Simulation summary

γ′-GaSe (biaxially strained by -4.5% in the (0001) plane) was studied in PBEsol+D3, where its mean atomic volume equals 22.3 Å³/atom. In the lab, unstrained GaSe (P63/mmc) shows a volume of 24.13 Å³/atom (diffraction).
Within vdW-DF-cx, rhombohedral Sc₂S₂Se (R-3m, No. 166) is found to have a formation energy of -2.03 eV/atom.
Within WC, rhombohedral Zn₂HfSnO₆ (R3, No. 146) is found to have a mean atomic volume of 11.4 Å³/atom.
Within LDA, tetragonal K₂Na₂SeTe (P4mm, No. 99) (remark: doubtful) is found to have a reciprocal of the direction-averaged inverse hole effective mass of 0.673 m₀.
t-HfO₂ ((110) in-plane biaxial strain of +3%, no out-of-plane cell relaxation) was studied in PET-OMAD-S (machine-learned potential), where its energy difference ΔE with respect to the unstrained lattice equals 25.06 meV/atom and its half-trace of the in-plane stress tensor (compression negative) equals 11.45 GPa.
Within HISS, rhombohedral Sc₂In₂S (R-3m, No. 166) is found to have a DOS within ~0.2 eV of E_F of 0.469 states/eV per atom.
Within PET-OMat-S+D3(BJ) (machine-learned potential), monoclinic As₂Se₃ (C2/m, No. 12) (under uniaxial strain of -3% in the [100] direction) is found to have a softest optical mode frequency at q = 0 (negative if unstable) of 58.70 1/cm.
rhombohedral LaIrCuZn (R3m, No. 160) (in the SrIrCuZn lattice) was studied in r2SCAN, where its softest optical mode frequency at q = 0 (negative if unstable) equals 58.71 1/cm.
rhombohedral Mg₃Al₂O₆ (R3m, No. 160) was studied in r2SCAN, where its softest optical mode frequency at q = 0 (negative if unstable) equals 85.38 1/cm, its mean clamped-ion dielectric constant equals 2.944, its orientationally averaged refractive index in the long-wavelength limit equals 1.716 and its Δn (n_e − n_o) equals -0.022.
orthorhombic Cr₄N (Cmmm, No. 65) (under an applied pressure of 5 GPa) was studied in r2SCAN (remark: without LO-TO splitting), where its highest Γ-point phonon frequency equals 640 1/cm.
monoclinic Na₂Be₂AsP (C2/m, No. 12) was studied in PBEsol, where its electron effective mass m* equals 0.54 m₀.
hexagonal PbTe (P6₃/mmc, No. 194) (under uniaxial strain of -1.6% in the [11-20] direction) was studied in PBEsol, where its energy difference ΔE with respect to the unstrained lattice equals 0.830 meV/atom and its σ_uniaxial (tensile > 0) equals -0.512 GPa.